Calculated properties

Formula	Symmetry	Case	expt.	Functional	Workfunction [eV]
(11-20) hexagonal ZnSnN2 surface	P-6m2	7.3 Å thick	ZnSnN2 (Pna21): work function = 4.04 eV (film, (001) face, UPS)	DFT (PBE)	4.43